TiHfO$_4$ in P2$_1$/m, under an applied pressure of 3 GPa
functional: DFT (PBE)
lattice constant a: 5.287 Å
lattice constant b: 3.379 Å
lattice constant c: 7.434 Å
density: 7.478 g/cm³
mean distance to the nearest neighbour: 1.984 Å
shortest distance from O to its first shell of neighbours: 1.953 Å
expt.: TiHfO4 (Pbcn) at ambient pressure: density = 7.21 g/cm³

Cd$_3$B$_2$Sn$_3$C$_2$ in P$\bar{6}$m2, (0001) biaxial strain, ε = +1.6%
functional: DFT (PBE)
lattice constant a: 3.932 Å
lattice constant c: 13.96 Å
density: 6.562 g/cm³
mean distance to the nearest neighbour: 2.348 Å
shortest distance from C to its first shell of neighbours: 2.270 Å
longest distance from C to its first shell of neighbours: 2.474 Å

CuAg$_2$Co in R3m
functional: DFT (PBE)
lattice constant a: 2.756 Å
lattice constant c: 27.00 Å
density: 9.486 g/cm³
mean distance to the nearest neighbour: 2.638 Å
shortest distance from Cu to its first shell of neighbours: 2.520 Å
longest distance from Cu to its first shell of neighbours: 2.767 Å

GaMn$_3$N in Pm$\bar{3}$m
functional: DFT (PBEsol)
lattice constant a: 3.726 Å
density: 7.979 g/cm³
mean distance to the nearest neighbour: 2.017 Å
expt.: a = 3.922 Å (cubic antiperovskite, powder, 198 K, high-energy X-ray PDF refinement)

K3Ta2NbO9 in P4/mmm
functional: DFT (PBEsol)
lattice constant a: 3.986 Å
lattice constant c: 11.96 Å
density: 6.260 g/cm³
mean distance to the nearest neighbour: 2.157 Å

L12 Ni$_3$Pt in Pm$\bar{3}$m
functional: DFT (PBEsol)
lattice constant a: 3.600 Å
density: 13.21 g/cm³
mean distance to the nearest neighbour: 2.546 Å
expt.: a = 3.67 Å (cP4)

NiPd$_2$PtSi$_4$ in Pm, (001) biaxial strain, ε = +1.5%
functional: DFT (PBE)
lattice constant a: 5.602 Å
lattice constant b: 3.556 Å
lattice constant c: 5.889 Å
density: 8.197 g/cm³
mean distance to the nearest neighbour: 2.399 Å
shortest distance from Ni to its first shell of neighbours: 2.364 Å

Sn$_2$CuAu in P3m1, (0001) biaxial strain, ε = -2.4%
functional: r2SCAN meta-GGA
lattice constant a: 4.154 Å
lattice constant c: 16.16 Å
density: 10.27 g/cm³
mean distance to the nearest neighbour: 2.662 Å
shortest distance from Au to its first shell of neighbours: 2.678 Å
longest distance from Au to its first shell of neighbours: 2.947 Å

GaFe$_3$Zr$_2$ in P6$_3$/mmc
functional: DFT (PBE)
lattice constant a: 5.016 Å
lattice constant c: 8.190 Å
density: 7.810 g/cm³
mean distance to the nearest neighbour: 2.605 Å

YSc in P-6m2, +2.4% biaxial strain in the (0001) plane
functional: DFT (PBEsol)
lattice constant a: 3.529 Å
lattice constant c: 5.257 Å
density: 3.921 g/cm³
mean distance to the nearest neighbour: 3.325 Å
shortest distance from Y to its first shell of neighbours: 3.325 Å
longest distance from Y to its first shell of neighbours: 3.529 Å

SnSiGe$_2$O$_8$ in P$\bar{1}$
functional: DFT (PBE)
lattice constant a: 4.525 Å
lattice constant b: 5.361 Å
lattice constant c: 5.363 Å
density: 5.834 g/cm³
mean distance to the nearest neighbour: 1.861 Å

Ta$_3$SbO$_{10}$ in Pmm2, -1.2% [001] uniaxial strain
functional: DFT (PBEsol)
lattice constant a: 3.878 Å
lattice constant b: 3.854 Å
lattice constant c: 12.87 Å
density: 7.118 g/cm³
mean distance to the nearest neighbour: 1.931 Å
shortest distance from O to its first shell of neighbours: 1.860 Å

Al$_2$NiLi in Fm$\bar{3}$m, under an applied pressure of 4 GPa
functional: DFT (PBE)
lattice constant a: 5.818 Å
density: 4.034 g/cm³
mean distance to the nearest neighbour: 2.519 Å
shortest distance from Ni to its first shell of neighbours: 2.519 Å
longest distance from Ni to its first shell of neighbours: 2.519 Å
change in volume: -3.518 %

hexagonal close-packed Os, under an applied pressure of 2.5 GPa
functional: DFT (PBEsol)
lattice constant a: 2.724 Å
lattice constant c: 4.304 Å
density: 22.84 g/cm³
mean distance to the nearest neighbour: 2.665 Å
shortest distance from Os to its first shell of neighbours: 2.665 Å
longest distance from Os to its first shell of neighbours: 2.724 Å
expt.: Os (P63/mmc) at ambient pressure: density = 22.5 g/cm³ (at STP); Os (hcp, P63/mmc) at ambient pressure: a = 2.735, c = 4.318 Å

ScGe$_2$SbSe$_5$ in P3m1, +1.5% [1$\bar{1}$00] uniaxial strain
functional: rev-vdW-DF2
lattice constant a: 4.002 Å
lattice constant c: 15.92 Å
density: 5.367 g/cm³
mean distance to the nearest neighbour: 2.726 Å
shortest distance from Ge to its first shell of neighbours: 2.721 Å
longest distance from Ge to its first shell of neighbours: 2.954 Å

Ni$_4$SiGe$_3$ in Pm, +2% [001] uniaxial strain
functional: DFT (PBEsol)
lattice constant a: 5.271 Å
lattice constant b: 3.373 Å
lattice constant c: 5.807 Å
density: 7.731 g/cm³
mean distance to the nearest neighbour: 2.313 Å
shortest distance from Si to its first shell of neighbours: 2.264 Å

pyrochlore Ti$_2$Lu$_2$O$_7$, under an applied pressure of 2 GPa
functional: DFT (PBEsol)
lattice constant a: 9.946 Å
density: 7.529 g/cm³
mean distance to the nearest neighbour: 1.999 Å
shortest distance from Ti to its first shell of neighbours: 1.941 Å
longest distance from Ti to its first shell of neighbours: 1.941 Å
change in volume: -0.924 %
expt.: Ti2Lu2O7 (Fd-3m) at ambient pressure: density = 7290 kg/m³; Ti2Lu2O7 (cubic pyrochlore, Fd-3m) at ambient pressure: a = 10.024 Å (0 K, powder X-ray diffraction)

Pb$_2$CdMgO$_4$ in P4mm, under an applied pressure of 2 GPa
functional: rev-vdW-DF2
lattice constant a: 4.101 Å
lattice constant c: 7.808 Å
density: 7.779 g/cm³
mean distance to the nearest neighbour: 2.187 Å
shortest distance from Cd to its first shell of neighbours: 2.178 Å
longest distance from Cd to its first shell of neighbours: 2.178 Å

Al2SeS in P-6m2
functional: PBE+D3(BJ)
lattice constant a: 3.639 Å
lattice constant c: 15.97 Å
density: 2.993 g/cm³
mean distance to the nearest neighbour: 2.384 Å
shortest distance from Al to its first shell of neighbours: 2.339 Å
longest distance from Al to its first shell of neighbours: 2.570 Å

EuMnCoAs2 in I-4m2, -2.4% uniaxial strain along [110]
functional: DFT (PBEsol)
lattice constant a: 3.880 Å
lattice constant c: 10.77 Å
density: 8.515 g/cm³
mean distance to the nearest neighbour: 2.448 Å
shortest distance from Eu to its first shell of neighbours: 3.090 Å
longest distance from Eu to its first shell of neighbours: 3.319 Å

SbSeI in Pnma, +0.5% [100] uniaxial strain
functional: PBE+D3(BJ)
lattice constant a: 8.671 Å
lattice constant b: 4.108 Å
lattice constant c: 10.37 Å
density: 5.892 g/cm³
mean distance to the nearest neighbour: 2.818 Å
shortest distance from I to its first shell of neighbours: 3.151 Å
expt.: SbSeI (Pnma): a = 8.698, b = 4.127, c = 10.412 Å (diffraction, on the paper's own axes); unstrained SbSeI (Pnma): density = 5.88 g/cm³ (298 K, X-ray)

Sn2Ge5Si5 in P3m1
functional: DFT (PBE)
lattice constant a: 4.093 Å
lattice constant c: 20.07 Å
density: 4.226 g/cm³
mean distance to the nearest neighbour: 2.466 Å
shortest distance from Si to its first shell of neighbours: 2.352 Å
longest distance from Si to its first shell of neighbours: 2.622 Å

CoFe$_3$B$_4$ in Pm
functional: r2SCAN meta-GGA
lattice constant a: 3.986 Å
lattice constant b: 2.938 Å
lattice constant c: 5.440 Å
density: 7.030 g/cm³
mean distance to the nearest neighbour: 1.954 Å
β of the conventional cell: 91.01 °

MgScS2I in I-4m2, +0.75% biaxial strain in the (001) plane
functional: r2SCAN meta-GGA
lattice constant a: 4.301 Å
lattice constant c: 14.63 Å
density: 3.195 g/cm³
mean distance to the nearest neighbour: 2.563 Å
shortest distance from S to its first shell of neighbours: 2.434 Å
longest distance from S to its first shell of neighbours: 2.474 Å

GaInN$_2$ in P3m1
functional: DFT (PBEsol)
lattice constant a: 3.354 Å
lattice constant c: 5.499 Å
density: 6.590 g/cm³
mean distance to the nearest neighbour: 1.993 Å

GaPO4 in I-4
functional: r2SCAN meta-GGA
lattice constant a: 4.914 Å
lattice constant c: 7.430 Å
density: 3.049 g/cm³
mean distance to the nearest neighbour: 1.580 Å
shortest distance from P to its first shell of neighbours: 1.531 Å
longest distance from P to its first shell of neighbours: 1.531 Å
expt.: GaPO4 (α-quartz homeotype, P3121): density = 3.57 g/cm³ (single crystal, 298 K)

LiLaMo2O8 in I-4, at 4 GPa
functional: DFT (PBEsol)
lattice constant a: 5.197 Å
lattice constant c: 11.05 Å
density: 5.184 g/cm³
mean distance to the nearest neighbour: 1.879 Å
shortest distance from O to its first shell of neighbours: 1.774 Å
longest distance from O to its first shell of neighbours: 1.781 Å

WZr$_2$Hf$_2$C$_5$ in R$\bar{3}$m, (0001) biaxial strain, ε = -0.5%
functional: DFT (PBEsol)
lattice constant a: 3.214 Å
lattice constant c: 39.79 Å
density: 10.96 g/cm³
mean distance to the nearest neighbour: 2.264 Å
shortest distance from Zr to its first shell of neighbours: 2.304 Å
longest distance from Zr to its first shell of neighbours: 2.319 Å

Ni3PtSi4 in Pm, +1.2% uniaxial strain along [001]
functional: r2SCAN meta-GGA
lattice constant a: 5.224 Å
lattice constant b: 3.390 Å
lattice constant c: 5.774 Å
density: 7.852 g/cm³
mean distance to the nearest neighbour: 2.304 Å
shortest distance from Si to its first shell of neighbours: 2.241 Å

CdMnBa$_2$O$_4$ in P4/mmm, (001) biaxial strain, ε = -1.2%
functional: DFT (PBEsol)
lattice constant a: 3.806 Å
lattice constant c: 9.273 Å
density: 6.255 g/cm³
mean distance to the nearest neighbour: 2.209 Å
shortest distance from O to its first shell of neighbours: 1.903 Å
longest distance from O to its first shell of neighbours: 1.941 Å

BaCuBi in P63/mmc, at 1 GPa
functional: r2SCAN meta-GGA
lattice constant a: 4.693 Å
lattice constant c: 9.497 Å
density: 7.514 g/cm³
mean distance to the nearest neighbour: 3.007 Å
mean distance from the Cu site to its 3 nearest neighbours: 2.710 Å
expt.: BaCuBi (P63/mmc) at ambient pressure: a = 4.726, c = 9.438 Å (diffraction)

Pb$_2$NaO$_6$I in Fm$\bar{3}$m
functional: DFT (PBE)
lattice constant a: 8.288 Å
density: 7.704 g/cm³
mean distance to the nearest neighbour: 2.142 Å